First-principles data

Formula, Space group, System, Theory, Result, experiment
LiInO2, P3m1, on the lattice of LiGaO2, HSE06@PBE, theoretical bandgap 1.94 eV, "LiInO2 (I41/amd): optical gap = 4.0 eV (from a Tauc plot, at an unstated temperature, by diffuse reflectance, on a powder)"
MgPbN2, R-3m, -, DFT-PBEsol, stiffness matrix element C33 273.5 GPa; stiffness matrix element C44 79.96 GPa; Poisson's ratio from the Hill-averaged bulk and shear moduli 0.227; longitudinal wave velocity of the polycrystalline aggregate 5.524 km/s; transverse acoustic velocity v_T in polycrystalline form 3.284 km/s; Θ_D (elastic) 468.3 K, -
AlInCdTe4, -, 2D slab, HSE06@PBE, theoretical bandgap 0.85 eV, -
PtPdCl8, Imm2, -, PET-MAD-S 1.6 (machine-learned potential), wavenumber of the lowest-lying optical phonon at the Brillouin zone centre (negative if imaginary) 34.97 cm-1, -
zinc-blende GaN, F-43m, -, DFT-PBE, mean atomic volume 11.8 Å³/atom, GaN (P63mc): volume = 11.52 Å³/atom (diffraction)
Sn3GeO8, Immm, [010] axis strained uniaxially by -0.75%, PET-MAD-S 1.6 (machine-learned potential), mean atomic volume 11.3 Å³/atom, -
eitelite MgNa2C2O6, -, P = 5 GPa, DFT-PBE, static k value 6.4, -
GaB3N3P, P-6m2, constrained to the AlB3N3P lattice, rev-vdW-DF2, mean nearest-neighbour distance 1.788 Å; average of the 3 shortest interatomic distances from the Ga site 1.788 Å, -
AlGaIn2Sb4, P3m1, "under biaxial strain of -3.6% in the (11-20) plane, other dimensions fixed", DFT-PBE, mean nearest-neighbour distance 2.686 Å; shortest Al–neighbor distance in the first coordination shell 2.634 Å; longest center-to-vertex distance in the Al coordination polyhedron 2.692 Å, -
dhcp Al, -, -, DFT-PBEsol, density of electronic states g(E) within roughly 0.2 eV on either side of the Fermi level 0.404 states/eV per atom; ⟨v_F⟩ 13.03 10⁵ m/s, -
In2B2P3As, Pm, -, DFT-PBE, density of electronic states g(E) within roughly 0.2 eV on either side of the Fermi level 0.177 states/eV per atom, -
Hg2PCl, P3m1, -, DFT-PBEsol, E_f -0.13 eV per atom, -
ReW3O12, P4/mmm, -, DFT-PBEsol, mean atomic volume 13.7 Å³/atom, -
K2Cr2Al2O7, P-3m1, -, PBE+U, E_f -2.40 eV per atom, -
NiCo4Hf5, P4/mmm, +3% equibiaxial strain in (001), DFT-PBE, magnetization M 0.26 Bohr magnetons per atom, -
Zr4HfO10, I4/m, -, DFT-r2SCAN, E_f -3.70 eV per atom, -